DFT results

In experiments on ZrO2 (P21/c), the band gap is 5.5 eV. According to HSE06, monoclinic ZrO2 (space group P21/c) has a calculated bandgap of 5.29 eV.
According to r2SCAN, a Cu substitutional on Co (Cu(Co)) in intermetallic TiCoNiZn (space group I4̄m2) (1 in every 8 substituted) has a unit cell dimension a of 3.896 Å, a unit-cell edge length c of 6.394 Å, an average nearest-neighbor distance at the 12-coordinate dopant site of 2.618 Å and a relative variation of the volume per atom of 0.679 %.
According to r2SCAN, In substituting for Al in L12 TiAl3 (space group Pm-3m) (1 in 24) has a substitution energy of 0.81 eV.
At the PBEsol level, the (001) face of intermetallic Y₅Fe₂ (space group C2/c) (10.3 Å slab) shows a specific surface energy of 1.36 J/m².
At the PBEsol level, the (110) surface of MgPtPdGe (space group F-43m) (8.8 Å film) shows a work function of 4.37 eV.
According to BEEF-vdW, an Al substitutional on Pb (Al(Pb)) in PbSnS₂ (lead tin sulfide) (space group P2₁/c) (1 in every 8 substituted) has a total spin magnetic moment of the cell of 1.001 μ_B and a largest on-site spin moment of 0.209 μ_B.
According to PBEsol, the (101) face of intermetallic Zr₅Fe₄Rh (space group P4/mmm) (9.3 Å slab) has a mean nearest-neighbour distance of 2.623 Å, a film thickness (nucleus to nucleus) of 8.448 Å and a minimum nearest-neighbour distance of 2.546 Å.
At the vdW-DF3-opt2 level, the neutral Zr vacancy (V(Zr)) in intermetallic CaZr₂Zn₆ (space group P6/mmm) (periodic cell with 27 atoms) shows a density of states within about 0.4 eV of the Fermi energy of 0.714 states/eV per atom.
At the PBEsol level, a film with its surfaces parallel to the (010) planes of intermetallic MoCr (roughly 11 Å in thickness, a {110} face of the cubic parent, outermost chromium substituted with titanium) shows a calculated bandgap of 0.00 eV.
At the BEEF-vdW level, a Co substitutional on Pd (Co(Pd)) in Zr₂Pd₂InSb (zirconium palladium indium antimonide) (space group I4̄2d) (1 in every 8 substituted) (remark: doubtful: it includes the strain energy of another functional's geometry) shows a substitution energy of 0.71 eV.
According to HSE06, the (101) face of AmOCl (space group P4/nmm) (10.2 Å slab) has a largest on-site spin moment of 5.343 μ_B.
According to optB88-vdW, the (010) surface of Al2AsSb (space group Pmc21) (14.4 Å film) has a VBM depth below vacuum of 4.78 eV.